Computed values

HISS gives ScZn<sub>2</sub> (P-62m) an electronic density of states near the Fermi level (within about 0.4 eV) of 0.346 states/eV per atom. DFT-HSE06 predicts that the In<sub>3</sub>Ir (001) surface (Cmcm) (8.7 Å thick film) has a calculated band gap of 0.00 eV. As measured, bulk In3Ir (P42/mnm) has a band gap of 0 eV (metallic, no gap). HSE12s+SOC gives Pt3CuAl2 (P4/mmm) a calculated band gap of 0.00 eV. r²SCAN+D4 gives the (110) surface of InGaNAs (Pmc21) (9.9 Å film) an EA of 4.43 eV. PET-OMat-S (machine-learned potential) gives Co<sub>12</sub>GaGe<sub>2</sub>Nb<sub>8</sub>Si (P3m1) an E<sub>form</sub> of -0.34 eV atom⁻¹. SOGGA gives ordered InP<sub>0.25</sub>As<sub>0.75</sub> (P222<sub>1</sub>) a calculated energy gap between occupied and unoccupied states of 0.000 eV. DFT-HSE06 gives the FePt<sub>8</sub> (110) surface (I4/mmm) (11.7 Å thick film) (remark: doubtful: it includes the strain energy of another functional's geometry) a surface energy of 1.97 J m-2. MACE-MPA-0 (machine-learned potential) gives the CoCu<sub>2</sub>Pt<sub>2</sub> (11-20) surface (R3m) (5.3 Å thick film) a surface energy of 1.80 J m-2.